Simulation summary

crystal, symmetry, case, theory, remark, result, expt.
orthorhombic WCoSi, Amm2, uniaxial strain ε = +1.6% along [010], DFT-PBE, -, V/N 12.5 Å³/atom, -
GeSe, -, "free-standing 2D crystal, +1.5% uniaxial strain along the shortest lattice vector", DFT-r2SCAN, -, ionization potential 4.44 eV, -
Nb3WS4Se4, -, sheet, PET-OMAD-S (machine-learned potential), -, enthalpy of formation -0.93 eV per atom, -
Ge3Si, R3m, -, DFT-PBE, -, V/N 22.8 Å³/atom, -
monoclinic Sn3Ge5, Pm, -, DFT-r2SCAN, -, shortest center-to-vertex distance in the Sn coordination polyhedron 2.599 Å; d_max from Sn to its first coordination shell 2.738 Å, -
orthorhombic Ta2O5, Pmmn, under biaxial strain of +2% in the (100) plane, PET-MAD-S 1.6 (machine-learned potential), -, V/N 14.2 Å³/atom, unstrained Ta2O5 (Pmmm): volume 12.73 Å³/atom (diffraction)
KCrAs2O7, C2, -, DFT-PBE, -, net magnetic moment μ 0.27 Bohr magnetons per atom, -
Bi2Pd, I4/mmm, -, r2SCAN+D3(BJ), -, V/N 24.5 Å³/atom, volume 24.46 Å³/atom (diffraction)
θ-Al2O3, C2/m, -, DFT-PBEsol, -, lowest optical phonon frequency at Γ (imaginary shown as negative) 185.7 cm⁻¹; one-third of the trace of the high-frequency dielectric tensor 3.191, Al2O3 (phase not stated): electronic permittivity 3.1 (from n squared)
monoclinic La4CuAlO8, C2/m, "(010) biaxial strain, ε_∥ = +2.4%, ε_⊥ = 0", DFT-PBEsol, doubtful, orientationally averaged effective hole mass (harmonic average) 2.596 m_0, -
rhombohedral MnS, R-3m, -, DFT (LDA), -, largest single-site spin moment (m_max) 4.290 μ_B, "MnS (α, Fm-3m): ordered moment 5 μB (for Mn, low temperature, neutron diffraction)"
monoclinic AgInSn, Cm, under biaxial strain of +1% in the (010) plane, DFT-PBE, -, lattice parameter a 11.23 Å; b 4.202 Å; c-axis lattice parameter 3.160 Å; D_calc 7.871 g/cc; nearest-neighbor distance averaged over all atoms 3.091 Å; shortest center-to-vertex distance in the Ag coordination polyhedron 3.086 Å, -
Ni4SiGe3, Cm, -, DFT-PBEsol, -, shortest center-to-vertex distance in the Si coordination polyhedron 2.322 Å; d_max from Si to its first coordination shell 2.374 Å, -
MoO3, -, free-standing 2D crystal, LAK, -, electron affinity χ 6.30 eV, -
tetragonal Ge5S4Se, I4/mmm, -, DFT-PBE, -, V/N 21.3 Å³/atom, -
tetragonal BaSnZr2O6, I-42m, -, DFT-PBEsol, doubtful: it includes the strain energy of another functional's geometry, enthalpy of formation -2.93 eV per atom, -
tetragonal LuYAl2O6, I-42m, -, SevenNet-0+D3(BJ) (machine-learned potential), -, V/N 10.0 Å³/atom, -
Bi2SeTe2, -, sheet, DFT-PBEsol, -, electron effective mass 0.09 m_0, -
Ba2LaNbO6, C2/m, -1% biaxial strain in the (100) plane, DFT-PBE, -, d_max from Ba to its first coordination shell 2.836 Å; out-of-plane strain normal to (100) 0.728 %, -
rhombohedral SiC, R-3m, uniaxial strain ε = +0.8% along [11-20], HSE06@PBE, -, calculated E_gap 1.25 eV, "unstrained SiC (6-layer polytype, P63mc): band gap 3.02 eV (optical)"
Ni2PAs, C2/m, +1.6% biaxial strain in the (100) plane, DFT-PBEsol, -, lattice parameter a 11.38 Å; b 3.546 Å; c-axis lattice parameter 6.155 Å; D_calc 7.009 g/cc; nearest-neighbor distance averaged over all atoms 2.300 Å; shortest center-to-vertex distance in the Ni coordination polyhedron 2.248 Å, -
monoclinic Ir2PtNiSi4, Pm, under biaxial strain of -2.4% in the (100) plane, DFT-PBE, -, density of states within about 0.2 eV of the Fermi energy 0.274 states/eV per atom; mean in-plane stress σ_∥ (positive = tensile) -8.091 GPa, -
hexagonal Zn2STe, P63mc, -, DFT-HSE06, -, calculated lowest direct bandgap 1.292 eV, -
hexagonal ScAlN2, P-6m2, -, DFT-r2SCAN, -, V/N 11.7 Å³/atom, -
monoclinic YSc2N3, C2/m, under biaxial strain of +3% in the (100) plane, DFT-r2SCAN, -, mean in-plane stress σ_∥ (positive = tensile) 12.15 GPa, -
Ruddlesden-Popper Ba2SnO4, -, under biaxial strain of -3.6% in the (001) plane, DFT-PBE, -, lattice parameter a 4.058 Å; c-axis lattice parameter 13.78 Å; D_calc 6.694 g/cc; nearest-neighbor distance averaged over all atoms 2.257 Å; shortest center-to-vertex distance in the Sn coordination polyhedron 2.029 Å; d_max from Sn to its first coordination shell 2.130 Å, "Ba2SnO4 (I4/mmm): density 6.4 g/cm³ (nanostructure, experimental, nanocrystalline powder, hydrostatic in toluene); unstrained Ba2SnO4 (I4/mmm): a = 4.141, c = 13.283 Å (powder)"
Sb2S3, -, "sheet, on the lattice of Sb2Se3", PBE+D3(BJ), -, calculated lowest direct bandgap 0.863 eV, -
rhombohedral Mg3Zn2O5, R-3m, -, DFT-PBE, -, electron effective mass 0.31 m_0, -
trigonal Ge2Sc2Te5, P-3m1, -, DFT (LDA), -, enthalpy of formation -0.69 eV per atom, -
hexagonal InB5N6, P-6m2, -, DFT (LDA), doubtful: it includes the strain energy of another functional's geometry, enthalpy of formation 0.21 eV per atom, -
cubic TiCo2Mn, Fm-3m, -, vdW-DF-cx, -, calculated E_gap 0.00 eV, -
W3MoS7Te, -, "free-standing 2D crystal, under an in-plane biaxial strain of -1.2%", GFN1-xTB (tight binding), -, electron effective mass 1.44 m_0, -